At the DFT-PBE level, ordered MnGa0.5Al0.5Sn (space group No. 99) (spins alternating (001) planes) shows a unit-cell edge length a of 4.153 Å, a c lattice constant of 6.241 Å, a ρ of 6.851 g/cc and an average nearest-neighbor distance of 2.664 Å. At the DFT-PBE level, Sc3GaC (space group No. 221) shows a unit-cell edge length a of 4.477 Å, a ρ of 4.008 g/cc and an average nearest-neighbor distance of 2.424 Å. Experimentally, it has a = 4.47 Å (powder). At the DFT-PBE level, Mg2Ni3P (space group No. 166) shows a unit-cell edge length a of 4.989 Å, a c lattice constant of 10.85 Å, a ρ of 5.445 g/cc and an average nearest-neighbor distance of 2.432 Å. In experiments on it, a = 4.971, c = 10.961 Å (X-ray diffraction). At the DFT-PBEsol level, a sheet of Bi2Sb2SeTe5 (+3% uniaxial strain along a shortest lattice vector) shows a unit-cell edge length a of 4.368 Å, a length of lattice vector b of 7.297 Å, an average nearest-neighbor distance of 3.006 Å, a vertical distance between the top and bottom atoms of 7.374 Å, a minimum distance from Se to its nearest neighbors of 3.049 Å and a d_max from Se to its first coordination shell of 3.094 Å. According to DFT-PBE, a nanosheet of La2O2Bi2Se3S has a unit-cell edge length a of 4.120 Å, an average nearest-neighbor distance of 2.585 Å and a vertical distance between the top and bottom atoms of 11.79 Å. According to DFT-PBE, a nanosheet of SnBiSbTe4 has a unit-cell edge length a of 4.414 Å, an average nearest-neighbor distance of 3.107 Å and a vertical distance between the top and bottom atoms of 11.23 Å. According to DFT-PBEsol, cubic LaCoO3 (space group No. 221) (at 3 GPa) has a unit-cell edge length a of 3.763 Å, a ρ of 7.664 g/cc and an average nearest-neighbor distance of 2.037 Å. As measured, LaCoO3 (Pm-3m) at ambient pressure has a = 3.82 Å (diffraction). As measured, LaCoO3 (R-3c) at ambient pressure has a density of 7280 kg/m³, or 7.28 g/cm³ (298 K, theoretical density from lattice constants). At the DFT-PBE level, Sc5Ga2N7 (space group No. 166) shows a unit-cell edge length a of 3.166 Å, a c lattice constant of 53.35 Å, a ρ of 4.973 g/cc, an average nearest-neighbor distance of 2.217 Å, a minimum distance from N to its nearest neighbors of 2.185 Å and a d_max from N to its first coordination shell of 2.251 Å. At the DFT-PBE level, ScInN2 (space group P-3m1) shows a unit-cell edge length a of 3.268 Å, a c lattice constant of 15.93 Å, a ρ of 6.350 g/cc, an average nearest-neighbor distance of 2.297 Å, a minimum distance from N to its nearest neighbors of 2.259 Å and a d_max from N to its first coordination shell of 2.340 Å. At the DFT-r2SCAN level, AgCuAl2 (space group Pmm2) (+3% uniaxial strain along [001]) shows a unit-cell edge length a of 2.829 Å, a length of lattice vector b of 4.192 Å, a c lattice constant of 5.067 Å, a ρ of 6.229 g/cc, an average nearest-neighbor distance of 2.659 Å and a minimum distance from Ag to its nearest neighbors of 2.701 Å. At the DFT-PBEsol level, ordered Sn0.25Si0.75O2 (space group No. 143) (+3% biaxial strain in the (0001) plane) shows a unit-cell edge length a of 5.356 Å, a c lattice constant of 8.929 Å, a ρ of 2.477 g/cc, an average nearest-neighbor distance of 1.645 Å, a minimum distance from O to its nearest neighbors of 1.609 Å and a d_max from O to its first coordination shell of 1.632 Å. At the DFT-PBEsol level, NiO (space group R-3m) (+3% biaxial strain in the (0001) plane) shows a unit-cell edge length a of 3.013 Å, a c lattice constant of 6.821 Å, a ρ of 6.937 g/cc, an average nearest-neighbor distance of 2.078 Å, a minimum distance from Ni to its nearest neighbors of 2.078 Å and a d_max from Ni to its first coordination shell of 2.078 Å. Experiment gives unstrained NiO (NaCl type, rhombohedrally distorted, R-3m) a = 4.18 Å. Experiment gives unstrained NiO (trigonal, R-3m) a density of 6.79 g/cm³ (296 K, X-ray density). At the DFT-PBE level, ordered Ga2.5Al0.5N2P (space group No. 8) (-1% biaxial strain in the (001) plane) shows a unit-cell edge length a of 12.61 Å, a length of lattice vector b of 3.388 Å, a c lattice constant of 8.226 Å, a ρ of 4.852 g/cc, an average nearest-neighbor distance of 2.025 Å and a minimum distance from Ga to its nearest neighbors of 1.949 Å. At the DFT-PBEsol level, ordered Sn0.25Ge0.25Si0.5O2 (space group No. 47) shows a unit-cell edge length a of 2.869 Å, a length of lattice vector b of 6.231 Å, a c lattice constant of 6.300 Å, a ρ of 5.536 g/cc, an average nearest-neighbor distance of 1.834 Å and a minimum distance from Si to its nearest neighbors of 1.740 Å. According to DFT-PBEsol, Hf2Zr2C3N (space group R3m) (+3% uniaxial strain along [0001]) has a unit-cell edge length a of 3.246 Å, a c lattice constant of 32.89 Å, a ρ of 9.785 g/cc, an average nearest-neighbor distance of 2.292 Å, a minimum distance from Zr to its nearest neighbors of 2.280 Å and a d_max from Zr to its first coordination shell of 2.363 Å. According to DFT-PBE, FeMnPdNi (space group No. 47) (-1% uniaxial strain along [010]) has a unit-cell edge length a of 3.657 Å, a length of lattice vector b of 3.750 Å, a c lattice constant of 3.822 Å, a ρ of 8.742 g/cc, an average nearest-neighbor distance of 2.619 Å and a minimum distance from Mn to its nearest neighbors of 2.619 Å. At the DFT-PBE level, brookite TiO2 (space group No. 61) (-1% uniaxial strain along [010]) shows a unit-cell edge length a of 5.198 Å, a length of lattice vector b of 9.171 Å, a c lattice constant of 5.523 Å, a ρ of 4.029 g/cc, an average nearest-neighbor distance of 1.886 Å and a minimum distance from Ti to its nearest neighbors of 1.865 Å. In the lab, TiO2 (Pbca) shows a = 5.138 Å (single crystal, 298 K, single-crystal X-ray diffraction, on the paper's own axes). In the lab, unstrained TiO2 (brookite, Pbca) shows a density of 4.123 g/cm³ (298 K, X-ray cell volume). According to DFT-r2SCAN, 14H-SiC (+0.8% uniaxial strain along [1-100]) has a unit-cell edge length a of 3.095 Å, a c lattice constant of 35.21 Å, a ρ of 3.206 g/cc, an average nearest-neighbor distance of 1.887 Å, a minimum distance from C to its nearest neighbors of 1.887 Å and a d_max from C to its first coordination shell of 1.895 Å. When unstrained SiC (6H, P63mc) is measured, the density is 3210 kg/m³, or 3.21 g/cm³ (300 K). When unstrained SiC (P3m1) is measured, a = 3.08, c = 35.277 Å (diffraction). According to DFT-PBE, Pb2ScTaS6 (space group No. 12) has a unit-cell edge length a of 11.79 Å, a length of lattice vector b of 6.922 Å, a c lattice constant of 6.984 Å, a ρ of 5.971 g/cc, an average nearest-neighbor distance of 2.556 Å and a β (conventional cell) of 125.7 deg. According to DFT-PBEsol, ordered SrHf0.5Zr0.5O3 (space group No. 123) (at 20 GPa) has a unit-cell edge length a of 5.637 Å, a c lattice constant of 3.985 Å, a ρ of 7.093 g/cc, an average nearest-neighbor distance of 2.154 Å, a minimum distance from Hf to its nearest neighbors of 1.985 Å and a d_max from Hf to its first coordination shell of 1.993 Å. According to DFT-r2SCAN, Hf3Si3N8 (space group No. 5) (at 20 GPa) has a unit-cell edge length a of 8.940 Å, a length of lattice vector b of 7.155 Å, a c lattice constant of 6.499 Å, a ρ of 8.233 g/cc, an average nearest-neighbor distance of 1.768 Å and a minimum distance from N to its nearest neighbors of 1.684 Å. According to DFT-PBEsol, Ga2AsCl (space group No. 31) has a unit-cell edge length a of 3.964 Å, a length of lattice vector b of 8.435 Å, a c lattice constant of 5.019 Å, a ρ of 4.943 g/cc, an average nearest-neighbor distance of 2.421 Å and a minimum distance from Ga to its nearest neighbors of 2.378 Å. According to DFT-r2SCAN, LuYIn2O6 (space group No. 156) (at 9 GPa) has a unit-cell edge length a of 3.510 Å, a c lattice constant of 11.32 Å, a ρ of 8.099 g/cc, an average nearest-neighbor distance of 2.180 Å and an average Lu-site bond length (7 nearest neighbors) of 2.281 Å. According to DFT-PBEsol, AlYO3 (space group No. 156) (at 4 GPa) has a unit-cell edge length a of 3.308 Å, a c lattice constant of 5.970 Å, a ρ of 4.811 g/cc, an average nearest-neighbor distance of 1.969 Å, a minimum distance from Y to its nearest neighbors of 2.178 Å and a d_max from Y to its first coordination shell of 2.249 Å. In the lab, AlYO3 (orthorhombic, Pnma) shows a density of 5.35 g/cm³ (single crystal, undoped).